GGA-PBEsol gives the (100) TiNbO$_{4}$ surface (space group I$\bar{4}$m2, No. 119) (thickness t = 7.9 Å) (remark: doubtful) an electronic DOS in a window of about ±0.2 eV centered on the Fermi energy of 0.275 states/eV per atom.

GGA-PBEsol predicts that the (110) RePtS$_{2}$Te$_{2}$ surface (space group Imm2, No. 44) (thickness t = 10.2 Å) has an electronic DOS in a window of about ±0.2 eV centered on the Fermi energy of 0.379 states/eV per atom.

vdW-DF-cx gives a sheet of PbSnSe3 (space group R3m) (2 layers) an electronic DOS in a window of about ±0.2 eV centered on the Fermi energy of 0.314 states/eV per atom.

GGA-PBEsol predicts that a thin film exposing the (0001) face of Pb (~15 Å thick, outermost Pb replaced by Cd) has an electronic DOS in a window of about ±0.2 eV centered on the Fermi energy of 0.653 states/eV per atom.

AM05 gives a thin film exposing the (001) face of AuNiSn (~12 Å thick, outermost Sn replaced by Pb) (remark: doubtful) an electronic DOS in a window of about ±0.2 eV centered on the Fermi energy of 0.651 states/eV per atom.

WC gives Hf$_{2}$ZrCN$_{2}$ (space group Imm2, No. 44) an electronic DOS in a window of about ±0.2 eV centered on the Fermi energy of 0.266 states/eV per atom.

r2SCAN meta-GGA predicts that the (11$\bar{2}$0) Ni$_{2}$Al$_{5}$ surface (space group R$\bar{3}$m, No. 166) (thickness t = 7.1 Å) has an electronic DOS in a window of about ±0.2 eV centered on the Fermi energy of 0.515 states/eV per atom.

GGA-PBEsol gives the (100) facet of umangite (Cu$_{3}$Se$_{2}$) (thickness t = 12.5 Å) an electronic DOS in a window of about ±0.2 eV centered on the Fermi energy of 0.683 states/eV per atom.

r2SCAN meta-GGA predicts that a two-dimensional (2D) nanosheet of FeSe (space group P4/nmm, No. 129) (3L) (remark: doubtful) has an electronic DOS in a window of about ±0.2 eV centered on the Fermi energy of 0.713 states/eV per atom.

GGA-PBEsol predicts that L10 CoNi (space group P4/mmm, No. 123) has an electronic DOS in a window of about ±0.2 eV centered on the Fermi energy of 1.120 states/eV per atom, an average v$_{F}$ of 3.264 10⁵ m/s, a spin polarization ratio near the Fermi energy of -72.83 % and a maximum local spin moment of 1.672 Bohr magnetons. Experiment gives CoNi (alloy, Fm-3m) an ordered moment of 1.8 μB (for Co, neutron diffuse scattering).

rev-vdW-DF2 gives the (111) surface of Ir2P (space group Fm-3m) (6.5 Å film) an electronic DOS in a window of about ±0.2 eV centered on the Fermi energy of 0.525 states/eV per atom.

GGA-PBE gives the (10-10) surface of W2Ta (space group P-3m1) (3.9 Å film) an electronic DOS in a window of about ±0.2 eV centered on the Fermi energy of 1.217 states/eV per atom.